## monoclinic LaScTa2Se8 in Cm, #8
MACE-MPA-0 (machine-learned potential) results
bulk modulus: 35 GPa

## trigonal MgHg2SeTe2 in P3m1, #156
revPBE+D3 results
bulk modulus: 45 GPa

## orthorhombic Ga2AlP3 in Imm2, #44
PBE results
bulk modulus: 79 GPa

## TiSiO4 in Cmmm
PBE results
bulk modulus: 236 GPa

## face-centered cubic Ag
PBE+SOC results
bulk modulus: 91 GPa
experiment: bulk modulus 104 GPa (fcc, 293 K, adiabatic)

## cubic C in Fd-3m, #227
PBE results
bulk modulus: 426 GPa
experiment: bulk modulus 443 GPa (diamond)

## L12 Pt3Fe
MACE-MPA-0 (machine-learned potential) results
remark: not the ground state
bulk modulus: 248 GPa

## orthorhombic B7N2P3As2 in Imm2, #44
GFN1-xTB (tight binding) results
bulk modulus: 188 GPa

## FePtNi2 in R-3m
SevenNet-0 (machine-learned potential) results
bulk modulus: 236 GPa

## trigonal Se in P3121, #152
PBE+D3 results
bulk modulus: 22 GPa
experiment: bulk modulus 14.9 GPa (single crystal, high-pressure single-crystal X-ray diffraction)

## trigonal Cd2ZnSe3 in P3m1, #156
MACE-MPA-0 (machine-learned potential) results
bulk modulus: 44 GPa

## trigonal Sc5GaN6 in P-3m1, #164
MACE-MPA-0 (machine-learned potential) results
bulk modulus: 199 GPa

## trigonal MoCoP2 in P-3m1, #164
MACE-MPA-0 (machine-learned potential) results
bulk modulus: 229 GPa

## Ge2ZrSnO6 in P4/mmm
MACE-MPA-0 (machine-learned potential) results
bulk modulus: 157 GPa

## orthorhombic CSi5 in Imm2, #44
LDA results
bulk modulus: 120 GPa

## GaP in Pa-3
PBE results
bulk modulus: 72 GPa
experiment: GaP (zincblende, F-43m): bulk modulus 87.4 GPa (EXAFS)

## W in Im-3m
PBE results
bulk modulus: 305 GPa
experiment: bulk modulus 311 GPa (bcc)

## rhombohedral Zr2MnCoSe2 in R3m, #160
MACE-MPA-0 (machine-learned potential) results
bulk modulus: 162 GPa

## B1 ScN
PBE results
bulk modulus: 195 GPa
experiment: bulk modulus 221 GPa (powder, synchrotron XRD in a diamond anvil cell to 53.9 GPa)

## monoclinic In3Ga3As5Sb in Pm, #6
PBE results
bulk modulus: 51 GPa

## B2 TiZn in Pm-3m, #221, relaxed from Pmma
PBE results
bulk modulus: 115 GPa

## hexagonal RbBiTe2 in P63/mmc, #194
PET-OMat-S (machine-learned potential) results
bulk modulus: 24 GPa

## rhombohedral Hf2Si3C5 in R3m, #160
PET-MAD-S 1.6 (machine-learned potential) results
bulk modulus: 173 GPa

## rhombohedral Co3Ir2Si10 in R-3m, #166
PET-OMat-S (machine-learned potential) results
bulk modulus: 152 GPa